V4Co3Os in Im-3m; DFT (LDA); density of states within about 0.4 eV of the Fermi level: 1.312 states/eV per atom; spin polarisation near the Fermi level: 15.99 %; shear modulus (Hill average): 70.12 GPa; Young's modulus (Hill average): 193.2 GPa; highest zone-centre vibration of the computed cell: 317.4 cm⁻¹; largest spin moment on one atom: 1.170 μB
B2 RuAl, Au$_{\mathrm{Al}}$, on 1 of 16 sublattice sites; DFT (r2SCAN); density of states within about 0.4 eV of the Fermi level: 0.761 states/eV per atom
Sr$_{2}$MgPd$_{4}$Sb$_{3}$ in P$\bar{4}$m2, #115, neutral Va$_{\mathrm{Sb}}$ (5-fold site), cell size N$_{atoms}$ = 30; DFT (LDA); density of states within about 0.4 eV of the Fermi level: 0.423 states/eV per atom
ScPd5Ge2 in Immm; DFT-PBEsol; density of states within about 0.4 eV of the Fermi level: 0.444 states/eV per atom
CaAu5Al in I-4m2; DFT-PBEsol; density of states within about 0.4 eV of the Fermi level: 0.352 states/eV per atom
L12 Pt$_{3}$Ag, Sr$_{\mathrm{Ag}}$, on 1 of 8 sublattice sites; HSEsol; density of states within about 0.4 eV of the Fermi level: 0.651 states/eV per atom
Zr$_{2}$Si in I4/mcm, #140, Re$_{\mathrm{Si}}$, 25% Re doping; DFT-PBEsol; density of states within about 0.4 eV of the Fermi level: 0.869 states/eV per atom
W2MoAl8 in C2/m; DFT-PBEsol (remark: doubtful: the average over energy may be far from the value at the Fermi level itself, and can even change the other way); density of states within about 0.4 eV of the Fermi level: 0.224 states/eV per atom
AgGaSe$_{2}$ in C2/m, #12; hybrid DFT (HSE06); density of states within about 0.4 eV of the Fermi level: 0.215 states/eV per atom
C1b MnAuSb; DFT (LDA); density of states within about 0.4 eV of the Fermi level: 0.709 states/eV per atom; spin polarisation near the Fermi level: -60.11 %; largest spin moment on one atom: 3.918 μB; magnetocrystalline anisotropy (positive for an easy axis): 0.000 meV/atom; magnetocrystalline anisotropy per volume (positive for an easy axis): 0.000 MJ/m³; orbital moment of the most magnetic element: 0.031 μB; vs lab value: ordered moment = 4.2 μB (for Mn)
La6As2SeS3 in C2/m, neutral S interstitial, 36-atom cell; hybrid DFT (HSE06); density of states within about 0.4 eV of the Fermi level: 0.311 states/eV per atom
SrCa$_{2}$LaNi in P4/mmm, #123, neutral Va$_{\mathrm{Ni}}$, cell size N$_{atoms}$ = 30; hybrid DFT (HSE06); density of states within about 0.4 eV of the Fermi level: 0.737 states/eV per atom
Eu$_{2}$GeSe$_{4}$ in P2$_{1}$, #4, La$_{\mathrm{Eu}}$ (site 1 of 2), on 1 of 8 sublattice sites; DFT (r2SCAN); density of states within about 0.4 eV of the Fermi level: 1.666 states/eV per atom; spin polarisation near the Fermi level: 98.18 %; net spin moment of the cell: 48 μB; largest spin moment on one atom: 6.903 μB
PtCuAl$_{6}$ in Pmmm, #47, Si$_{\mathrm{Al}}$ (site 1 of 3), on 1 of 24 sublattice sites; optB88-vdW; density of states within about 0.4 eV of the Fermi level: 0.340 states/eV per atom
Ti$_{8}$N$_{4}$O in P$\bar{4}$m2, #115; revTPSS; density of states within about 0.4 eV of the Fermi level: 0.597 states/eV per atom
Mn5Si3-type Y$_{5}$Si$_{3}$; DFT (LDA); density of states within about 0.4 eV of the Fermi level: 0.685 states/eV per atom
Zr$_{5}$Ti$_{3}$N$_{8}$ in P4/mmm, #123, P$_{\mathrm{N}}$ (site 2 of 5), 6.25% P doping; hybrid DFT (HSE06); density of states within about 0.4 eV of the Fermi level: 0.309 states/eV per atom
Y$_{2}$Rh$_{3}$PdIn$_{2}$ in P3m1, #156, neutral Y$_{\mathrm{In}}$ (next to 6 Rh), cell size N$_{atoms}$ = 32; MGGAC; density of states within about 0.4 eV of the Fermi level: 0.569 states/eV per atom
ScSe in P$\bar{6}$m2, #187, I$_{\mathrm{Se}}$, on 1 of 18 sublattice sites; DFT-PBEsol; density of states within about 0.4 eV of the Fermi level: 0.975 states/eV per atom
PtSeTe in P$\bar{3}$m1, #164; TM; density of states within about 0.4 eV of the Fermi level: 0.352 states/eV per atom
Sr$_{2}$Rh$_{2}$Ga$_{3}$ in C2/m, #12, Cu$_{\mathrm{Rh}}$, on 1 of 8 sublattice sites; HSEsol (remark: doubtful: the cells may differ in a second way, such as a distortion that only some of them made, so their differences needn't come from the stated change); density of states within about 0.4 eV of the Fermi level: 0.324 states/eV per atom
ScNiZn$_{3}$ in Pm$\bar{3}$m, #221; SCAN; density of states within about 0.4 eV of the Fermi level: 0.513 states/eV per atom
MnFeAu4Ag12 in P-1; HISS; density of states within about 0.4 eV of the Fermi level: 0.230 states/eV per atom; spin polarisation near the Fermi level: -6.84 %; largest spin moment on one atom: 4.625 μB
AlB2-type MnB$_{2}$ in P6/mmm, #191; hybrid DFT (HSE06); density of states within about 0.4 eV of the Fermi level: 0.086 states/eV per atom; largest spin moment on one atom: 3.616 μB; vs lab value: ordered moment = 2.6 μB (for Mn, by neutron diffraction)
Ra2IrNiO6 in Fm-3m, neutral O vacancy, 30-atom cell; DFT-PBEsol; density of states within about 0.4 eV of the Fermi level: 0.518 states/eV per atom; spin polarisation near the Fermi level: -33.37 %; net spin moment of the cell: 12.92 μB; largest spin moment on one atom: 1.597 μB
La2PtNi4Sb3 in C222; DFT-PBEsol; density of states within about 0.4 eV of the Fermi level: 0.741 states/eV per atom
full-Heusler MnCo$_{2}$Al; DFT (r2SCAN); density of states within about 0.4 eV of the Fermi level: 0.694 states/eV per atom; spin polarisation near the Fermi level: 31.67 %; largest spin moment on one atom: 2.896 μB
Y$_{4}$Ni$_{3}$Ga in Pmm2, #25; hybrid DFT (HSE06); density of states within about 0.4 eV of the Fermi level: 0.597 states/eV per atom
BaIrGaO$_{6}$ in P312, #149; DFT-PBEsol; density of states within about 0.4 eV of the Fermi level: 0.656 states/eV per atom
Sc$_{6}$MnZnN$_{2}$ in R32, #155; MVS; density of states within about 0.4 eV of the Fermi level: 0.484 states/eV per atom; spin polarisation near the Fermi level: -40.26 %; largest spin moment on one atom: 4.118 μB
TaNb$_{2}$SiC$_{4}$ in P3m1, #156; DFT (LDA); density of states within about 0.4 eV of the Fermi level: 0.421 states/eV per atom
MnAg$_{4}$Au$_{4}$Cu$_{2}$ in Cm, #8; DFT-PBEsol; density of states within about 0.4 eV of the Fermi level: 0.318 states/eV per atom; spin polarisation near the Fermi level: -11.82 %; largest spin moment on one atom: 4.041 μB; energy of mixing from MnAu8Cu2 and MnAg8Cu2 in the C2/m structure: -31.62 meV/atom